Computed values

Task: estimate the GGA-PBEsol result for α-TiCr2 (-1.5% biaxial strain in the (001) plane).
Answer: mean atomic volume 12.8 Å3/atom
Experiment gives unstrained TiCr2 (P63/mmc) a volume of 14.05 Å³/atom (diffraction).

Q: What does PET-OMAD-S (machine-learned potential) give for BaAu2Zn2 (space group I4/mmm, no. 139)?
A: The mean atomic volume is 22.1 Å3/atom.

Task: estimate the B3PW91 result for FrMgI3 (space group P63/mmc, no. 194).
Answer: mean atomic volume 44.4 Å3/atom

Q: What does DD-r2SCANH+SOC give for Mg4STe3 (space group R3m)?
A: The calculated VBM–CBM gap is 3.17 eV.

Task: estimate the PET-OMat-S (machine-learned potential) result for Fe2As2O7 (space group C2/m, no. 12) (remark: doubtful: it relaxed to a cell whose proportions differ from the given one's by over 8%; without LO-TO splitting).
Answer: highest Γ-point phonon frequency 931 cm⁻¹

Task: estimate the r²SCAN result for BeCdSe2 (space group Pmc21).
Answer: enthalpy of formation -0.80 eV atom⁻¹

Q: What does PET-OMAD-S (machine-learned potential) give for Li2HgSiSe4 (space group I-42m, no. 121)?
A: The lowest Γ-point phonon frequency excluding acoustic modes (imaginary reported as negative) is 41.56 cm⁻¹, the direction-averaged lattice contribution to the thermal conductivity at 300 K is 1.817 W/m·K, the phonon thermal conductivity perpendicular to the c-axis at 300 K is 1.969 W/m·K, the c-axis component of the lattice thermal conductivity tensor at 300 K is 1.515 W/m·K and the isotopically pure lattice thermal conductivity κ_pure at 300 K, averaged over x, y and z is 1.844 W/m·K.

Q: What does PET-OMat-S (machine-learned potential) give for Rb4SnPbAs4 (space group I222, no. 23)?
A: The modulus of rigidity (Hill average) is 5.97 GPa, the Young's modulus (Voigt–Reuss–Hill average) is 15.90 GPa, the max. Γ phonon freq. (computed cell) is 201.5 cm⁻¹, the mixing energy relative to Rb2SnAs2 and Rb2PbAs2 in the Ibam structure is -1.681 meV/atom, the ν_VRH is 0.332 and the polycrystalline P-wave velocity is 2.405 km/s.